Calculations on La2Co3 in Cmce with PET-OMat-S (machine-learned potential) yield a formation enthalpy of -0.1 eV atom⁻¹. With PBE+D3(BJ), we obtain for a freestanding sheet of ordered Ga<sub>0.5</sub>Al<sub>0.5</sub>Te in P3m1 (1L) a cleavage energy E<sub>cl</sub> of 0.3 J/m². Calculations on wurtzite Si<sub>0.5</sub>Ge<sub>0.5</sub> with DFT (PBE) yield a cell parameter a of 3.941 Å and a unit-cell edge length c of 6.511 Å. Calculations on Bi substituting for Ti in rock-salt TiN in Fm-3m (1 in 16) with TPSS yield an electronic DOS in a window of about ±0.4 eV centered on the Fermi energy of 0.375 states/eV per atom. With PET-MAD-S 1.6 (machine-learned potential), we obtain for a neutral Mo-site vacancy (V<sub>Mo</sub>) in MoNbS<sub>4</sub> in P-6m2 (24-atom host supercell, chemical potentials taken from the elemental phases) (remark: doubtful: it includes the strain energy of another functional's geometry) a defect formation energy of 6.5 eV. Calculations on a freestanding sheet of rhombohedral graphite (carbon) (2-layer slab) with non-SCC DFTB+LJ (tight binding) (remark: doubtful: it includes the strain energy of another functional's geometry) yield a cleavage energy E<sub>cl</sub> of 0.6 J/m². Calculations on a (110)-oriented surface of bcc tungsten (t<sub>film</sub> = 11.2 Å) with PW91 yield a work function of 4.9 eV. When it is measured, the work function is 5 eV (single crystal, (110) face, thermionic emission). With PET-OMat-S (machine-learned potential), we obtain for AsGaInN in Pmc2<sub>1</sub> a polycrystalline longitudinal sound velocity of 4.500 km/s, a v<sub>t</sub> (polycrystal) of 2.291 km/s and a Debye temperature derived from elastic moduli of 285.1 K. Calculations on Cd<sub>2</sub>MgO<sub>4</sub>Zn in Amm2 with DFT (LDA) yield a computed band-gap energy of 0.4 eV. Calculations on a (001) film of CaO (about 14 Å thick) with DFT (PBEsol) yield a cell parameter a of 3.377 Å, a mean distance to the closest neighbouring atom of 2.356 Å and a thickness t measured between outermost atomic centres of 11.88 Å. Calculations on a (11-20)-oriented surface of CNbTa in P3m1 (t<sub>film</sub> = 4.7 Å) with DFT (PBE) yield an electronic DOS in a window of about ±0.2 eV centered on the Fermi energy of 0.834 states/eV per atom. With DFT (PBE), we obtain for a (100)-oriented surface of indium bismuthide in P4/nmm (t<sub>film</sub> = 9.9 Å) a mean distance to the closest neighbouring atom of 3.140 Å, a distance between the top and bottom atomic planes of the slab of 7.316 Å and a smallest interatomic separation of 3.123 Å. Calculations on a (001)-oriented surface of Cu<sub>2</sub>Pt in I4/mmm (t<sub>film</sub> = 19.6 Å) with PET-OMat-S (machine-learned potential) yield a γ<sub>surf</sub> of 1.6 J/m². Calculations on a Mo-for-Ti substitution (Mo<sub>Ti</sub>) in ordered Zr<sub>0.5</sub>Ti<sub>0.5</sub>Si<sub>2</sub> in Amm2 (substitution level 1/5) with DFT (r2SCAN) yield an energy of substitution of 1.5 eV. With PBE0@PBE, we obtain for a (001)-oriented surface of α-cristobalite silica in P4<sub>1</sub>2<sub>1</sub>2 (t<sub>film</sub> = 8.8 Å) a computed minimum direct band gap of 6.297 eV. Measurements on bulk SiO2 (P42/mnm) find an optical gap of 8.75 eV (single crystal, 290 K, optical absorption threshold). Calculations on Al<sub>4</sub>As<sub>2</sub>InP<sub>3</sub> in Cm with revPBE yield a computed widest gap in the density of states around E<sub>F</sub> of 1.350 eV and a computed E<sub>LUMO</sub> − E<sub>HOMO</sub> of 1.350 eV. With DFT (r2SCAN), we obtain for a (11-20)-oriented surface of hcp zirconium (t<sub>film</sub> = 11.1 Å) a computed band-gap energy of 0.0 eV. Experimentally, bulk Zr (hexagonal, P63/mmc) has a band gap of 0 eV (a metal, no gap). With DFT (PBE), we obtain for a neutral N vacancy (next to 2 Hf and 3 W) in HfWN2 in P-6m2 (32-atom cell, from the pure elements) a defect formation energy of 1.4 eV. Calculations on a (010)-oriented surface of AlGa<sub>2</sub>InP<sub>4</sub> in Cm (t<sub>film</sub> = 9.9 Å) with DFT (PBE) yield an electron affinity (EA) of 4.3 eV. Calculations on a neutral In-site vacancy (V<sub>In</sub>) in ordered In<sub>0.75</sub>Ga<sub>0.25</sub>As in P-43m (32-atom host supercell, chemical potentials taken from the elemental phases) with DFT (PBE) yield a defect formation energy of 3.2 eV. Calculations on a (100)-oriented surface of O<sub>4</sub>TiW in Imm2 (t<sub>film</sub> = 4.0 Å) with DFT (r2SCAN) yield an electron affinity (EA) of 3.9 eV. Calculations on a (010)-oriented surface of α-lithium metaborate (t<sub>film</sub> = 4.4 Å) with AM05 yield an IP of 7.6 eV. Calculations on the (110) surface of TiNbRu2 in Fm-3m (4.4 Å film) with DFT (r2SCAN) yield a mean distance to the closest neighbouring atom of 2.550 Å, a distance between the top and bottom atomic planes of the slab of 2.189 Å and a smallest interatomic separation of 2.546 Å. With PET-OMat-S (machine-learned potential), we obtain for an I-for-Se substitution (I<sub>Se</sub>) (next to 3 Pt) in PtSe<sub>4</sub>Ta in P-3m1 (substitution level 1/16) (remark: doubtful: it includes the strain energy of another functional's geometry) an energy of substitution of 0.8 eV. Calculations on the (100) surface of ZrSiO4 in I-4m2 (5.6 Å film) with HSE06@PBE yield a computed band-gap energy of 5.0 eV. In the lab, bulk ZrSiO4 (I41/amd) shows a band gap of 7.1 eV (estimate from synchrotron-excited luminescence spectra). Calculations on FeCoNi in Imm2 with DFT (PBEsol) yield an electronic DOS in a window of about ±0.2 eV centered on the Fermi energy of 1.123 states/eV per atom, a mean Fermi velocity ⟨v<sub>F</sub>⟩ of 2.480 10⁵ m/s, a spin polarization ratio near the Fermi energy of -66.19 % and a largest atomic spin magnetic moment of 2.498 μB. With DFT (PBE), we obtain for a (11-20)-oriented surface of CdPbSSe in R3m (t<sub>film</sub> = 4.1 Å) a γ<sub>surf</sub> of 0.2 J/m². With PET-OMat-S (machine-learned potential), we obtain for Al<sub>3</sub>In<sub>3</sub>P<sub>2</sub>Sb<sub>4</sub> in P3m1 a formation enthalpy of -0.1 eV atom⁻¹. Calculations on a film, in (110) orientation, of tin (thickness of about 12 Å, with substitution of the outermost Sn by Ge) with DFT (PBEsol) yield a mean distance to the closest neighbouring atom of 2.866 Å, a thickness t measured between outermost atomic centres of 9.890 Å and a distance from a substituted site to the nearest host atom in the film of 2.778 Å. Calculations on NbO<sub>8</sub>Sc<sub>2</sub>Ta in P2 with r2SCANh yield a computed widest gap in the density of states around E<sub>F</sub> of 4.962 eV and a computed E<sub>LUMO</sub> − E<sub>HOMO</sub> of 4.962 eV. With HSE06@PBE, we obtain for a (11-20)-oriented surface of AlGaInN<sub>3</sub> in P3m1 (t<sub>film</sub> = 6.5 Å) a computed minimum direct band gap of 2.256 eV. Calculations on La<sub>2</sub>PbSi<sub>3</sub>Zn<sub>6</sub> in P-6m2 with PET-OMat-S (machine-learned potential) yield a mean atomic volume of 20 Å3/atom.